{"formula": "IrCuAl6", "sg": "P-6m2, no. 187", "xc": "r2SCAN", "a [angstrom]": 4.295, "c [angstrom]": 7.616, "mass density [g cm⁻³]": 5.700, "mean nearest-neighbour (NN) spacing [angstrom]": 2.488}
{"formula": "MgGeO3", "sg": "Pbca", "case": "-0.75% biaxial strain in the (001) plane", "xc": "HSE06", "a [angstrom]": 5.313, "b [angstrom]": 18.72, "c [angstrom]": 9.034, "mass density [g cm⁻³]": 4.285, "mean nearest-neighbour (NN) spacing [angstrom]": 1.786, "shortest O nearest-neighbour distance [angstrom]": 1.704, "observed": "MgGeO3 (Pbca): a = 18.815, b = 8.957, c = 5.343 Å (298 K, X-ray powder diffraction, on the paper's own axes); unstrained MgGeO3 (ilmenite, R-3): density = 4.97 g/cm³"}
{"formula": "Y4Co2Sn5", "sg": "C2/m, no. 12", "case": "ε_biax = +1% in the (010) plane", "xc": "r2SCAN", "a [angstrom]": 13.95, "b [angstrom]": 4.390, "c [angstrom]": 10.68, "mass density [g cm⁻³]": 6.868, "mean nearest-neighbour (NN) spacing [angstrom]": 2.758, "shortest Y nearest-neighbour distance [angstrom]": 3.035}
{"formula": "BaAg2Sn3", "sg": "P6/mmm, no. 191", "xc": "r2SCAN", "a [angstrom]": 6.416, "c [angstrom]": 4.551, "mass density [g cm⁻³]": 7.258, "mean nearest-neighbour (NN) spacing [angstrom]": 3.062}
{"formula": "MgIn2S4", "sg": "P63mc, no. 186", "case": "uniaxial strain ε = -0.5% along [1-100]", "xc": "r2SCAN+D3(BJ)", "a [angstrom]": 3.957, "c [angstrom]": 23.96, "mass density [g cm⁻³]": 3.894, "mean nearest-neighbour (NN) spacing [angstrom]": 2.471, "shortest Mg nearest-neighbour distance [angstrom]": 2.363, "first-shell Mg bond distance (max.) [angstrom]": 2.605, "observed": "unstrained MgIn2S4 (spinel, Fd-3m): density = 4.132 g/cm³ (X-ray density)"}
{"formula": "Ba2CoCuN2", "sg": "Pmmm", "xc": "r2SCAN", "a [angstrom]": 3.641, "b [angstrom]": 3.797, "c [angstrom]": 8.354, "mass density [g cm⁻³]": 6.112, "mean nearest-neighbour (NN) spacing [angstrom]": 2.165}
{"formula": "In3GaAl4SbAs7", "sg": "Pm, no. 6", "case": "ε_biax = +1.2% in the (100) plane", "xc": "HSE06", "a [angstrom]": 7.173, "b [angstrom]": 4.210, "c [angstrom]": 14.01, "mass density [g cm⁻³]": 4.668, "mean nearest-neighbour (NN) spacing [angstrom]": 2.522, "shortest As nearest-neighbour distance [angstrom]": 2.451}
{"formula": "Sc6FeAg2", "sg": "Amm2", "xc": "PBEsol", "a [angstrom]": 3.495, "b [angstrom]": 13.86, "c [angstrom]": 7.470, "mass density [g cm⁻³]": 4.968, "mean nearest-neighbour (NN) spacing [angstrom]": 2.704, "shortest Fe nearest-neighbour distance [angstrom]": 2.528}
{"formula": "ordered Hf0.2Zr0.8N", "sg": "I4/mmm, no. 139", "case": "ε_biax = -1.2% in the (001) plane", "xc": "r2SCAN", "a [angstrom]": 3.191, "c [angstrom]": 23.05, "mass density [g cm⁻³]": 8.680, "mean nearest-neighbour (NN) spacing [angstrom]": 2.252, "shortest N nearest-neighbour distance [angstrom]": 2.241, "first-shell N bond distance (max.) [angstrom]": 2.335}
{"formula": "Be8HfTa3", "sg": "Fmmm, no. 69", "xc": "r2SCAN", "a [angstrom]": 6.067, "b [angstrom]": 7.327, "c [angstrom]": 12.67, "mass density [g cm⁻³]": 9.357, "mean nearest-neighbour (NN) spacing [angstrom]": 2.259}
{"formula": "Mn3Pd7", "sg": "C2/m, no. 12", "case": "non-spin-polarized", "xc": "PBEsol", "a [angstrom]": 13.77, "b [angstrom]": 3.684, "c [angstrom]": 5.419, "mass density [g cm⁻³]": 11.19, "mean nearest-neighbour (NN) spacing [angstrom]": 2.520}
{"formula": "Zr6Ge2N", "sg": "P-31m", "case": "-2% biaxial strain in the (11-20) plane", "xc": "r2SCAN", "a [angstrom]": 6.202, "c [angstrom]": 5.332, "mass density [g cm⁻³]": 6.472, "mean nearest-neighbour (NN) spacing [angstrom]": 2.395, "shortest N nearest-neighbour distance [angstrom]": 2.331, "first-shell N bond distance (max.) [angstrom]": 2.332}